formula, space group, system, theory, remark, result, lab value
NiCo2Ge2, "P4/mbm, No. 127", pressurized to 5 GPa, SG4, -, density of states within about 0.2 eV of the Fermi level 0.686 states/eV per atom, -
BaAl2SnO6, "P4/mmm, No. 123", -, PBEsol, -, density of states within about 0.2 eV of the Fermi level 0.221 states/eV per atom, -
PdSn4, Ccce, -, r2SCAN, -, density of states within about 0.2 eV of the Fermi level 0.327 states/eV per atom, -
YWF6, "Fm-3m, No. 225", -, LDA, -, density of states within about 0.2 eV of the Fermi level 1.620 states/eV per atom, -
Ta2WAl, "P4/mmm, No. 123", -, LDA, -, density of states within about 0.2 eV of the Fermi level 0.552 states/eV per atom; mean Fermi velocity 3.891 10⁵ m/s; shear modulus (Hill average) 91.49 GPa; Young's modulus (Hill average) 240.8 GPa; elastic constant C11 304.5 GPa; elastic constant C12 189.1 GPa, -
LaIrPdSb2, "P4/nmm, No. 129", "under uniaxial strain of -4.5% in the [001] direction, other dimensions fixed", vdW-DF-C09, -, density of states within about 0.2 eV of the Fermi level 0.420 states/eV per atom, -
Rb2NbBr2I4, "C2/m, No. 12", +1.5% strain applied along the [100] axis, vdW-DF-cx, -, density of states within about 0.2 eV of the Fermi level 0.992 states/eV per atom, -
Cr3Sn, "Pm-3n, No. 223", -, r2SCAN, -, density of states within about 0.2 eV of the Fermi level 0.892 states/eV per atom; shear modulus (Hill average) 99.89 GPa; Young's modulus (Hill average) 259.5 GPa; elastic constant C11 370.4 GPa; elastic constant C12 137.2 GPa; elastic constant C44 90.07 GPa, -
V5InC2, "Immm, No. 71", using the V5AlC2 cell parameters, r2SCAN+rVV10, -, density of states within about 0.2 eV of the Fermi level 0.475 states/eV per atom, -
TiMoReS6, "P3m1, No. 156", pressurized to 4 GPa, rVV10, -, density of states within about 0.2 eV of the Fermi level 0.444 states/eV per atom; spin polarisation near the Fermi level 36.87 %; largest spin moment on one atom 0.345 μB, -
Ti3MnPd4, "P4/mmm, No. 123", (001) in-plane biaxial strain of -1.6%, r2SCAN, -, "density of states within about 0.2 eV of the Fermi level 0.536 states/eV per atom; energy relative to the unstrained cell 4.181 meV/atom; mean in-plane stress, positive in tension -2.792 GPa", -
La2Rh4FeBi3, "P-4m2, No. 115", -, HSE06, not the ground state, density of states within about 0.2 eV of the Fermi level 0.360 states/eV per atom; spin polarisation near the Fermi level -25.73 %; largest spin moment on one atom 3.498 μB, -
DyRu2Si2, "I4/mmm, No. 139", -, PBEsol, -, density of states within about 0.2 eV of the Fermi level 1.646 states/eV per atom; spin polarisation near the Fermi level -66.67 %; largest spin moment on one atom 4.672 μB, "ordered moment 10 μB (for Dy, 1.6 K, neutron diffraction)"
V6Ga2C, "I4/mmm, No. 139", (100) in-plane biaxial strain of -0.75%, PBEsol, "doubtful: the cells may differ in a second way, such as a distortion that only some of them made, so their differences needn't come from the stated change", "density of states within about 0.2 eV of the Fermi level 0.791 states/eV per atom; energy relative to the unstrained cell -0.308 meV/atom; mean in-plane stress, positive in tension -0.355 GPa", -
CaRhP, "P4_2/mmc, No. 131", -, PBEsol, -, density of states within about 0.2 eV of the Fermi level 0.573 states/eV per atom, -
BaBiSeS, R3m, -, HSE06, -, density of states within about 0.2 eV of the Fermi level 0.384 states/eV per atom; mean Fermi velocity 4.624 10⁵ m/s, -
Ti4AuTl3, "P4/mmm, No. 123", -, optB88-vdW, -, density of states within about 0.2 eV of the Fermi level 0.922 states/eV per atom, -
CoNi, "R-3m, No. 166", -, r2SCAN, -, density of states within about 0.2 eV of the Fermi level 1.018 states/eV per atom; mean Fermi velocity 3.773 10⁵ m/s; spin polarisation near the Fermi level -74.12 %; largest spin moment on one atom 1.944 μB; energy relative to the P4/nmm structure 12.82 meV/atom, "CoNi (Fm-3m): ordered moment 1.8 μB (for Co, neutron diffraction)"
HfPtSe2Te2, "P3m1, No. 156", using the TiPtSe2Te2 cell parameters, TM, -, density of states within about 0.2 eV of the Fermi level 0.189 states/eV per atom, -
TaVGe, Imma, -, r2SCAN+SOC, -, density of states within about 0.2 eV of the Fermi level 0.649 states/eV per atom, -
Ir2CoNiAl4, "P4mm, No. 99", -, HSE12, -, density of states within about 0.2 eV of the Fermi level 0.143 states/eV per atom; spin polarisation near the Fermi level -9.63 %; largest spin moment on one atom 1.463 μB, -
TlIrCrO6, "P312, No. 149", -, PBEsol+U, doubtful, density of states within about 0.2 eV of the Fermi level 0.636 states/eV per atom; spin polarisation near the Fermi level -14.24 %; largest spin moment on one atom 2.549 μB, -
La3Cu2Ge4, "C2/m, No. 12", +2.4% strain applied along the [100] axis, WC, -, density of states within about 0.2 eV of the Fermi level 0.449 states/eV per atom, -
Nb8Fe, "Fmmm, No. 69", pressurized to 4 GPa, HSE06, -, density of states within about 0.2 eV of the Fermi level 0.794 states/eV per atom, -
Ag2CuIn4, "C2/m, No. 12", pressurized to 1 GPa, PBEsol, -, density of states within about 0.2 eV of the Fermi level 0.362 states/eV per atom, -
Cd2WMoN4, "P-6m2, No. 187", -, SCAN+rVV10, -, density of states within about 0.2 eV of the Fermi level 0.107 states/eV per atom, -
Sc2HfO, P63/mmc, -, PBEsol, -, density of states within about 0.2 eV of the Fermi level 0.780 states/eV per atom, -
Nb4B2SnSe, P-6m2, -, optB86b-vdW, -, density of states within about 0.2 eV of the Fermi level 0.388 states/eV per atom, -
Ta3NbN4, Imm2, -0.5% biaxial strain in the (010) plane, rSCAN, -, density of states within about 0.2 eV of the Fermi level 0.033 states/eV per atom, -
TiIrNi2Ge2, P4mm, -, HSE06, -, density of states within about 0.2 eV of the Fermi level 0.730 states/eV per atom; elastic constant C11 220.3 GPa; elastic constant C12 170.0 GPa; elastic constant C13 188.2 GPa; elastic constant C33 262.6 GPa; elastic constant C44 -122.8 GPa, -
2H-NbS2, P63/mmc, +0.75% uniaxial strain along [1-100], MS1, -, density of states within about 0.2 eV of the Fermi level 0.891 states/eV per atom, -
LuFeSi, "Cmcm, No. 63", -, r2SCAN, doubtful: it relaxed to a cell whose proportions differ from the given one's by over 8%, density of states within about 0.2 eV of the Fermi level 0.785 states/eV per atom; spin polarisation near the Fermi level -3.90 %; shear modulus (Hill average) 58.27 GPa; Young's modulus (Hill average) 145.8 GPa; largest spin moment on one atom 2.271 μB; energy relative to the Pnma structure -48.89 meV/atom, -